DFT results

A (1 1 0)-oriented surface of niobium nitride NbN [I4_1md, no. 109] (film thickness 6.1 Å) was studied in DFT-PBE, where its VBM depth below vacuum equals 2.52 eV.
the ordered ZnS0.75Se0.25(11-20) surface [P3m1, no. 156] (film thickness 9.5 Å) was studied in DFT (LDA), where its VBM depth below vacuum equals 6.09 eV.
The (001) surface of α-PbF2 [Pnma] (15.7 Å film) was studied in HSE06@PBE, where its VBM depth below vacuum equals 7.57 eV.
the BaCdFP(1 0 0) surface [P4/nmm, no. 129] (film thickness 8.6 Å) was studied in DFT-PBEsol, where its VBM depth below vacuum equals 3.71 eV.
The (010) surface of Ca2SnO4 [Pbam] (4.8 Å film) was studied in DFT-PBEsol, where its VBM depth below vacuum equals 4.77 eV.
Within HSE06@PBE, a (1 0 0)-oriented surface of zirconium oxide ZrO2 [Pca2_1, no. 29] (film thickness 5.3 Å) is found to have a VBM depth below vacuum of 8.55 eV.
Within PBE+D3, a 2D sheet of indium telluride InTe [P6_3/mmc, no. 194] (2-layer-thick film) is found to have a VBM depth below vacuum of 5.07 eV.
A (10-10)-oriented surface of lonsdaleite (C) (H-terminated 8.7 Å slab) was studied in PBE0@PBE, where its VBM depth below vacuum equals 4.02 eV.
Within HSE06@PBE, the (0001) surface of β-Ge3N4 [P63/m] (6.2 Å film) is found to have a VBM depth below vacuum of 7.07 eV.
the Li3PS2Se2(1 0 0) surface [P-42_1m, no. 113] (film thickness 15.4 Å) was studied in WC, where its VBM depth below vacuum equals 5.91 eV.
Within RPBE, a sheet of PtSSe (remark: doubtful) is found to have a VBM depth below vacuum of 6.06 eV.
the ordered AlP0.5As0.5(11-20) surface [R3m, no. 160] (film thickness 7.9 Å) was studied in DFT-PBEsol, where its VBM depth below vacuum equals 5.57 eV.
Within DFT-PBEsol, the (100) surface of BaBiO2Br [I4mm] (4.1 Å film) is found to have a VBM depth below vacuum of 5.56 eV.
the AsGePZn(11-20) surface [R3m, no. 160] (film thickness 3.9 Å) was studied in DFT-PBEsol, where its VBM depth below vacuum equals 5.48 eV.
the trigonal LiNbO3(11-20) surface (film thickness 5.1 Å) was studied in DFT-PBEsol, where its VBM depth below vacuum equals 6.37 eV.
The (010) surface of MgZn2O3 [Imm2] (19.4 Å film) was studied in LAK, where its VBM depth below vacuum equals 6.35 eV.
the B-type O3Y2(1 0 0) surface (film thickness 11.3 Å) was studied in DFT-PBEsol, where its VBM depth below vacuum equals 5.20 eV.
the NaCl-type SeSn(0 0 1) surface (film thickness 12.0 Å) was studied in DFT-PBE, where its VBM depth below vacuum equals 4.15 eV. As measured, SeSn (orthorhombic (GeS-type, Pnma)) has an ionisation energy of 4.92 eV ((100) face, XPS secondary cut-off).
Within HSE06@PBE, a (1 0 0)-oriented surface of indium aluminum nitride In2AlN3 [Cmc2_1, no. 36] (film thickness 10.3 Å) is found to have a VBM depth below vacuum of 6.00 eV.
the ordered Sn0.4Ge0.6Se0.2Te0.8(0 1 0) surface [Cm, no. 8] (film thickness 8.5 Å) was studied in DFT-PBEsol (remark: doubtful: the k-mesh, or the interpolation on it, may be too coarse), where its VBM depth below vacuum equals 4.55 eV.
A 2D sheet of paraguanajuatite (Bi2Se3) (2-layer-thick film) was studied in optB88-vdW, where its VBM depth below vacuum equals 5.81 eV.
A 2D sheet of BrOSb [P4/nmm, no. 129] (1L) was studied in r²SCAN+rVV10, where its VBM depth below vacuum equals 7.01 eV.
the rutile GeO2(1 0 0) surface [P4_2/mnm, no. 136] (film thickness 6.6 Å) was studied in PBE0@PBE, where its VBM depth below vacuum equals 10.20 eV.
A 2D sheet of ordered InSe0.5S0.5 [R3m, no. 160] (2-layer-thick film) was studied in rVV10 (remark: doubtful), where its VBM depth below vacuum equals 6.15 eV.